First-principles data

Q: What does DFT-PBEsol give for alpha-B (R-3m) (-0.75% uniaxial strain along [11-20])?
A: The strain energy per atom is 0.596 meV per atom and the longitudinal stress in uniaxial tension (+) or compression (−) is -3.432 GPa.

Task: estimate the r2SCAN+D3(BJ) result for V2CP2 (C2/m).
Answer: electronic DOS in a window of about ±0.2 eV centered on the Fermi energy 0.359 states/eV per atom

Q: What does DFT (r2SCAN) give for ScAlGe2O7 (C2) (remark: without LO-TO splitting)?
A: The highest Γ-point phonon frequency is 949 cm⁻¹.

Q: What does DFT-PBEsol give for Ag2CuAu3 (C2/m) (+3% uniaxial strain along [010], other dimensions held)?
A: The electronic DOS in a window of about ±0.2 eV centered on the Fermi energy is 0.274 states/eV per atom, the strain energy per atom is 7.480 meV per atom and the longitudinal stress in uniaxial tension (+) or compression (−) is 4.793 GPa.

Q: What does DFT (LDA) give for CGe12Si3 (P3m1)?
A: The formation enthalpy is 0.19 eV/atom.

Q: What does DFT-PBEsol give for In6Al2O (Fm-3m)?
A: The formation enthalpy is -0.03 eV/atom.

Task: estimate the DFT-PBEsol result for Sn2Ru3Si (Cmmm).
Answer: formation enthalpy -0.22 eV/atom

Task: estimate the TASK result for AlIn4CuS8 (P-42m) (remark: doubtful).
Answer: hole effective mass (harmonic mean over directions) 3.213 m_0

Q: What does DFT-PBEsol give for IrCuLaP2 (I-4m2)?
A: The calculated band gap E_g is 0.00 eV.

Task: estimate the hybrid DFT (HSE06) result for AgRbTe (P63/mmc).
Answer: formation enthalpy -0.78 eV/atom

Q: What does PET-OMat-S (machine-learned potential) give for CuPdHf (P4/nmm)?
A: The c44 is 51.72 GPa and the Poisson's ratio (Voigt–Reuss–Hill average) is 0.334.

Task: estimate the hybrid DFT (HSE06) result for ordered In0.75Ga0.25P0.5Sb0.5 (C2) (+2% biaxial strain in the (100) plane).
Answer: calculated band gap E_g 0.61 eV

Task: estimate the SevenNet-l3i5 (machine-learned potential) result for Co3Cr2VTa6 (Immm).
Answer: formation enthalpy -0.16 eV/atom

Task: estimate the SevenNet-0 (machine-learned potential) result for V5Si (R-3m) (remark: doubtful: the cells may differ in a second way, such as a distortion that only some of them made, so their differences needn't come from the stated change).
Answer: minimum optical phonon frequency ω_min at the Γ point (imaginary modes negative) 59.64 cm⁻¹

Task: estimate the PET-OMAD-S (machine-learned potential) result for w-boron monoarsenide.
Answer: average κ_L at 300 K 667.7 W m-1 K-1, lattice contribution to the thermal conductivity normal to the c axis at 300 K 685.6 W m-1 K-1, lattice thermal conductivity in the c direction at 300 K 631.9 W m-1 K-1 and average κ_L at 300 K (isotopically pure) 732.2 W m-1 K-1
Measurements on BAs (zincblende, F-43m) find a thermal conductivity of 1200 W/(m K) (single crystal, two-step CVT growth), a thermal conductivity of 1300 W/(m K) (single crystal, 298 K, nearly defect-free) and a thermal conductivity of 1160 W/(m K) (single crystal, 298 K, natural boron, highest of many spots, time-domain thermoreflectance).

Q: What does DD-r2SCANH give for SiC2N4 (Pn-3m) (remark: doubtful: the step to a band edge, which was taken from another method's bands, may not hold here)?
A: The calculated minimum direct band gap is 7.500 eV.

Task: estimate the DFT (r2SCAN) result for ZrTaCN (P63mc).
Answer: electronic DOS in a window of about ±0.2 eV centered on the Fermi energy 0.251 states/eV per atom

Q: What does DFT-PBEsol give for Hg2MgS3 (Immm)?
A: The minimum optical phonon frequency ω_min at the Γ point (imaginary modes negative) is 47.55 cm⁻¹.

Q: What does DFT-PBEsol give for CaCuAl6 (P4/mmm) (remark: without LO-TO splitting)?
A: The highest Γ-point phonon frequency is 416 cm⁻¹.

Task: estimate the PBEsol+SOC result for PdNO2Br6 (Cmmm) (at 1.5 GPa).
Answer: electronic DOS in a window of about ±0.2 eV centered on the Fermi energy 0.790 states/eV per atom

Task: estimate the HSE06+D3(BJ) result for ordered Hf0.5Zr0.5PtSe2Te2 (Cm).
Answer: electronic DOS in a window of about ±0.4 eV centered on the Fermi energy 0.150 states/eV per atom and mixing enthalpy with respect to P3m1 HfPtSe2Te2 and P3m1 ZrPtSe2Te2 0.073 meV per atom

Q: What does GFN1-xTB (tight binding) give for Al4BAs5 (R3m)?
A: The mean atomic volume is 20.0 A^3/atom.

Task: estimate the DFT (r2SCAN) result for AuAlSe2 (R-3m).
Answer: formation enthalpy -0.63 eV/atom

Task: estimate the DFT (r2SCAN) result for Al4AuMg (C2/m).
Answer: minimum optical phonon frequency ω_min at the Γ point (imaginary modes negative) 63.17 cm⁻¹

Task: estimate the OFR2 result for BaTaP2 (R-3m).
Answer: calculated band gap E_g 0.00 eV

Q: What does hybrid DFT (HSE06) give for AuScGe (P63mc) (-1% uniaxial strain along [11-20])?
A: The mean atomic volume is 18.6 A^3/atom.
As measured, unstrained AuScGe (P63mc) has a volume of 18.34 Å³/atom (diffraction).

Task: estimate the PBEsol+DMFT result for Ru3TiO8 (Immm).
Answer: largest persistent d-electron local moment in the paramagnet 0.938 Bohr magnetons, maximum instantaneous local moment of a d shell 1.832 Bohr magnetons and QP mass enhancement 1.924

Q: What does DFT (LDA) give for ordered Mo0.5W0.5S3 (P4cc) (remark: doubtful: it includes the strain energy of another functional's geometry)?
A: The formation enthalpy is -0.45 eV/atom.

Task: estimate the MACE-MPA-0 (machine-learned potential) result for TiAg2Se3 (Imm2) (on the lattice of Ag2SnSe3).
Answer: minimum optical phonon frequency ω_min at the Γ point (imaginary modes negative) 41.04 cm⁻¹

Task: estimate the GW (G₀W₀@r2SCAN) result for Cs2H2FBr3 (Fmm2) (on the lattice of Cs2H2FCl3).
Answer: calculated band gap E_g 6.68 eV

Q: What does hybrid DFT (HSE06) give for VCu2LiSe3S (Cm)?
A: The calculated band gap E_g is 1.71 eV.

Task: estimate the rev-vdW-DF2 result for InZrY (P63/mmc) (remark: doubtful: it includes the strain energy of another functional's geometry).
Answer: formation enthalpy -0.26 eV/atom